Calculated properties

| Crystal | Space group | Case | Functional | Remark | Result | measured |
|---|---|---|---|---|---|---|
| MoZrHfN3 | Imm2 | - | DFT-PBEsol | - | calculated density 9.794 g/cm³; average nearest-neighbor distance ⟨dNN⟩ 2.032 Å; unit-cell edge length a 2.990 Å; length of lattice vector b 3.805 Å; length of lattice vector c 12.15 Å; mean distance between the molybdenum site and the 2 closest atoms 1.903 Å | - |
| ordered Mg0.5Zn0.5O | P3m1 | with the lattice vectors of CdZnO2 | B3LYP | - | calculated minimum vertical band gap 3.174 eV | Mg0.5Zn0.5O (alloy, P63mc): band gap = 4.5 eV (film) |
| WS2 | - | sheet | DFT-PBE | - | E_vac − E_VBM 5.72 eV | - |
| B20 manganese silicide | - | - | PET-OMat-S (machine-learned potential) | - | atomic volume 11.6 Å³ per atom | volume = 11.84 Å³/atom (diffraction) |
| ordered W0.5Mo0.5O3 | Imma | uniaxial strain ε = +1.2% along [001] | PET-OMAD-S (machine-learned potential) | - | elastic strain energy 0.663 meV atom⁻¹; applied uniaxial stress (σ > 0 for tension) 1.188 GPa | - |
| Y4As3F3 | P2/m | - | SevenNet-0 (machine-learned potential) | - | lowest optical phonon frequency at Γ (imaginary shown as negative) -27.37 cm^-1 | - |
| macedonite (lead(II) titanate) | - | - | GW (G0W0 from PBE) | - | calculated band gap 3.53 eV | - |
| BiAgCl4 | - | two-dimensional structure | DFT-r2SCAN | - | calculated band gap 2.04 eV | - |
| InBiAu2O4 | P-3m1 | - | MACE-MPA-0 (machine-learned potential) | - | lowest optical phonon frequency at Γ (imaginary shown as negative) 32.49 cm^-1 | - |
| AgCuIn | P3m1 | - | r2SCAN+rVV10 | doubtful: it includes the strain energy of another functional's geometry | formation energy per atom 0.15 eV per atom | - |
| Mn3Pt | Pm-3m | - | r2SCAN+rVV10 | not the ground state | electronic density of states near the Fermi level (within about 0.2 eV) 0.971 states/eV per atom; spin polarization ratio near the Fermi energy 17.82 %; maximum spin magnetic moment on a single atom 3.317 μ_B | ordered moment = 3 μB (cubic, for Mn, 77 K) |
| Al3P2As | P3m1 | - | PBE+D3 | - | elastic modulus C13 39.60 GPa; elastic modulus C33 159.7 GPa; elastic modulus C44 40.20 GPa | - |